Lattice constant c: theory against experiment

RbMo3S3 (P63/m): calculated: r²SCAN 4.425 Å | expt.: 4.41 Å; 4.44 Å
HgIn (R-3m): calculated: GGA-PBE 13.96 Å; GGA-PBEsol 13.25 Å | expt.: 13.072 Å (X-ray diffraction); 13.168 Å (diffraction); 13.068 Å (diffraction)
CdZnC4N4S4 (I-4): calculated: GGA-PBEsol 4.681 Å | expt.: 4.376 Å (X-ray diffraction)
RbMnSe2 (I-4m2): calculated: r²SCAN 14.41 Å | expt.: 14.033 Å (diffraction)
Gd2In (P63/mmc): calculated: GGA-PBEsol 6.664 Å | expt.: 6.756 Å (diffraction)
Cs3MnCl5 (I4/mcm): calculated: r²SCAN 14.87 Å | expt.: 14.908 Å (Cs3CoCl5 type); 14.883 Å (single crystal, 298 K, single-crystal X-ray diffraction); 14.97 Å (Cs3CoCl5 type, X-ray diffraction)
RbMnP (P4/nmm): calculated: r²SCAN 11.48 Å; GGA-PBEsol 11.19 Å | expt.: 7.955 Å (powder, 12.5 K, neutron diffraction); 7.989 Å (292 K, neutron powder diffraction)
BaNd2MnS5 (I4/mcm): calculated: GGA-PBE 13.66 Å | expt.: 13.781 Å (diffraction)
LuZn4FeO7 (P63/mmc): calculated: PBE+U 33.25 Å | expt.: 32.53 Å ((1,4)-type)
RhGe4 (P3121): calculated: r²SCAN 7.829 Å | expt.: 7.803 Å (300 K, X-ray diffraction); 7.808 Å (290 K, X-ray diffraction); 7.802 Å (hexagonal, synthesised at 2.5 GPa)
hexagonal ZnTe (P63mc): calculated: HSE 7.129 Å; GGA-PBEsol 7.046 Å; GGA-PBE 7.174 Å; r²SCAN 7.1 Å; DFT-LDA 6.978 Å | expt.: 6.99 Å (diffraction); 7.09 Å (hexagonal high-temperature form, high-temperature form, above 430 C)
Pr2O2Te (I4/mmm): calculated: GGA-PBEsol 12.64 Å | expt.: 12.83 Å; 12.858 Å (diffraction)